Computed values

- SrPd5Ga2 (Immm), -1.2% biaxial strain in the (100) plane: DFT (r2SCAN) density of states within about 0.2 eV of the Fermi level 0.278 states/eV per atom, energy relative to the unstrained cell 3.018 meV/atom, mean in-plane stress, positive in tension -2.289 GPa
- cesium zinc indium chloride (CsZnInCl6) (P312): evGW0@r2SCAN theoretical smallest direct gap 6.946 eV
- ordered SrCaSi0.5Ge0.5 (Imma), under biaxial strain of +1.5% in the (001) plane: GLLB-SC hole mass (harmonic mean over directions) 0.665 m_e
- uranium palladium silicide (UPd2Si2) (I4/mmm): DFT-PBEsol density 10.29 g/cm³, mean distance to the nearest neighbour 2.505 Å, lattice constant a 3.995 Å, lattice constant c 10.25 Å, mean distance from the Pd site to its 4 nearest neighbours 2.450 Å [measured: a = 4.121 Å (ThCr2Si2 type)]
- Fe2Ni intermetallic (P-3m1), under biaxial strain of -1% in the (11-20) plane: DFT-PBEsol lattice constant a 3.938 Å, lattice constant c 2.392 Å, density 8.739 g/cm³, mean distance to the nearest neighbour 2.380 Å, shortest distance from Fe to its first shell of neighbours 2.373 Å, longest distance from Fe to its first shell of neighbours 2.442 Å
- Br2HfI4In2 (C2/m): DFT (r2SCAN) hole mass (harmonic mean over directions) 0.748 m_e
- hafnium sulfide (HfS2), freestanding sheet: DFT-PBEsol hole mass (harmonic mean over directions) 0.239 m_e
- manganese nitride (Mn4N) (Pm-3m): DFT-PBEsol (remark: doubtful) volume 10.0 Å³ per atom [measured: volume 11.57 Å³/atom (diffraction)]